CdNi4Yb (space group F-43m), point defect Fe_{Ni}, sublattice concentration 1/16 | PBEsol | lattice constant a 6.905 Å | mean distance from the doped site to its 6 nearest neighbours 2.413 Å | change in volume per atom 0.531 %
Au2NbTa (space group Cmm2) | r²SCAN | lattice constant a 3.846 Å | lattice constant b 4.249 Å | lattice constant c 8.650 Å | density 15.69 g/cm³ | mean distance to the nearest neighbour 2.838 Å | shortest distance between two atoms 2.829 Å
Sn2HfSiO6 (space group R3) | r²SCAN+rVV10 | lattice constant a 5.065 Å | lattice constant c 20.45 Å | density 5.920 g/cm³ | mean distance to the nearest neighbour 1.896 Å | mean spacing of the layers 6.817 Å
Cd4S3Te (space group Pm) | r²SCAN | lattice constant a 6.971 Å | lattice constant b 4.278 Å | lattice constant c 7.409 Å
Ag2Pd5Te (space group I4mm), point defect Br_{Te}, sublattice concentration 1/4 | r²SCAN | lattice constant a 6.631 Å | lattice constant c 6.031 Å | mean distance from the doped site to its 9 nearest neighbours 2.935 Å | change in volume per atom 0.060 %
Al3Co3NbTa (space group P4mm) | r²SCAN | lattice constant a 3.854 Å | lattice constant c 7.581 Å
trirutile magnesium ditantalate, point defect Pb_{Mg}, sublattice concentration 1/4 | r²SCAN | lattice constant a 4.798 Å | lattice constant c 9.361 Å | mean distance from the doped site to its 6 nearest neighbours 2.360 Å | change in volume per atom 5.047 %
CrGaB2O6 (space group R-3), Zn substituting for B, 1 in 8 | r²SCAN | lattice constant a 4.639 Å | lattice constant c 14.19 Å | mean distance from the doped site to its 3 nearest neighbours 1.853 Å | change in volume per atom 1.998 %
Ti2CSi MAX phase, point defect Ga_{Si}, 5.56% Ga doping | r²SCAN | lattice constant a 3.050 Å | lattice constant c 12.81 Å | mean distance from the doped site to its 6 nearest neighbours 2.722 Å | change in volume per atom 0.352 %
stannite-type ZnCu2GeTe4, point defect Nb_{Zn}, sublattice concentration 1/5 | r²SCAN | lattice constant a 6.057 Å | lattice constant c 12.02 Å | mean distance from the doped site to its 4 nearest neighbours 2.657 Å | change in volume per atom 1.183 %
PuReB2 (space group Pnma) | PBEsol | lattice constant a 5.658 Å | lattice constant b 5.323 Å | lattice constant c 6.441 Å
AlHg2AgTe4 (space group I-42m), point defect In_{Hg}, 25% In doping | r²SCAN | lattice constant a 6.523 Å | lattice constant c 12.70 Å | mean distance from the doped site to its 4 nearest neighbours 2.899 Å | change in volume per atom 2.231 %
Ba2AuSi (space group R3m) | r²SCAN | lattice constant a 4.531 Å | lattice constant c 26.72 Å
Al5NiPt2Ru2 (space group P4/mmm) | r²SCAN | lattice constant a 3.039 Å | lattice constant c 14.48 Å
HfAuIn (space group Cmcm) | r²SCAN | lattice constant a 3.432 Å | lattice constant b 21.99 Å | lattice constant c 3.425 Å | density 12.60 g/cm³ | mean distance to the nearest neighbour 2.910 Å | shortest distance between two atoms 2.863 Å
BaPtSi3 (space group I4mm) | r²SCAN | lattice constant a 4.422 Å | lattice constant c 10.09 Å | density 7.017 g/cm³ | mean distance to the nearest neighbour 2.651 Å | shortest distance between two atoms 2.458 Å; vs lab value: a = 4.409, c = 10.013 Å (BaNiSn3 type)
NiPd2Co (space group Cmmm), point defect Mn_{Ni}, sublattice concentration 1/8 | PBEsol | lattice constant a 5.312 Å | lattice constant b 7.243 Å | lattice constant c 2.650 Å | mean distance from the doped site to its 12 nearest neighbours 2.639 Å | change in volume per atom 0.631 %
H4CrO2Cl2 (space group C2/m), point defect F_{O}, sublattice concentration 1/6 | PBEsol (remark: not the ground state; doubtful: the cell's symmetry or starting geometry may have kept it from a lower structure) | lattice constant a 9.463 Å | lattice constant b 8.136 Å | lattice constant c 3.930 Å | mean distance from the doped site to its 2 nearest neighbours 1.254 Å | change in volume per atom 10.11 %
In4NPAs2 (space group Pmm2), point defect Al_{In} (next to 1 N), sublattice concentration 1/16 | r²SCAN | lattice constant a 4.066 Å | lattice constant b 8.175 Å | lattice constant c 5.691 Å | mean distance from the doped site to its nearest neighbour 1.895 Å | change in volume per atom -1.641 %
Al4In4As5Sb3 (space group Cm) | r²SCAN | lattice constant a 28.14 Å | lattice constant b 4.282 Å | lattice constant c 7.433 Å
CuNiSrSi (space group P-6m2) | r²SCAN | lattice constant a 4.066 Å | lattice constant c 10.55 Å
Nb5Te4 (space group I4/m) | r²SCAN | lattice constant a 10.37 Å | lattice constant c 3.721 Å; vs lab value: a = 10.231, c = 3.719 Å (diffraction)
HgAg2SiS2Se2 (space group C2) | r²SCAN | lattice constant a 13.00 Å | lattice constant b 5.688 Å | lattice constant c 5.725 Å
PdYBa2O6 (space group Fm-3m) | r²SCAN | lattice constant a 8.347 Å
VS2N3Cl2 (space group P-1), point defect P_{N} (next to 1 S and 1 V), 8.33% P doping | r²SCAN+D3(BJ) | lattice constant a 5.624 Å | lattice constant b 7.220 Å | lattice constant c 7.743 Å | mean distance from the doped site to its 2 nearest neighbours 2.164 Å | change in volume per atom 4.358 %
Ga4AlP2As3 (space group Imm2) | HSE06 | lattice constant a 3.959 Å | lattice constant b 3.959 Å | lattice constant c 27.95 Å
Ti4Ir3 (space group P-1) | r²SCAN | lattice constant a 5.369 Å | lattice constant b 6.812 Å | lattice constant c 6.872 Å
hexagonal chromium heminitride, point defect B_{N} (site 1 of 2), 11.1% B doping | PBEsol | lattice constant a 4.754 Å | lattice constant c 4.343 Å | mean distance from the doped site to its 6 nearest neighbours 2.009 Å | change in volume per atom 1.130 %
Sn2HfSiO8 (space group I-4m2), point defect Al_{Si}, sublattice concentration 1/4 | r²SCAN | lattice constant a 6.699 Å | lattice constant c 6.418 Å | mean distance from the doped site to its 4 nearest neighbours 1.760 Å | change in volume per atom 0.715 %
Ti5Fe4Ga (space group P4/mmm) | r²SCAN | lattice constant a 2.941 Å | lattice constant c 15.31 Å | density 6.675 g/cm³ | mean distance to the nearest neighbour 2.564 Å | shortest distance between two atoms 2.543 Å
MgCuInTe3 (space group Cm), Ga substituting for In, 1 in 6 | r²SCAN | lattice constant a 14.76 Å | lattice constant b 4.451 Å | lattice constant c 6.285 Å | mean distance from the doped site to its 4 nearest neighbours 2.669 Å | change in volume per atom -1.006 %
Nb2HfCN2 (space group I4mm), point defect F_{C}, sublattice concentration 1/5 | r²SCAN | lattice constant a 3.156 Å | lattice constant c 13.84 Å | mean distance from the doped site to its 6 nearest neighbours 2.478 Å | change in volume per atom 1.641 %